First-principles data

formula; functional; V/N [A^3/atom]; experiment
cubic sodium selenoantimonate; HSEsol; 25.5; volume 26.38 Å³/atom (diffraction)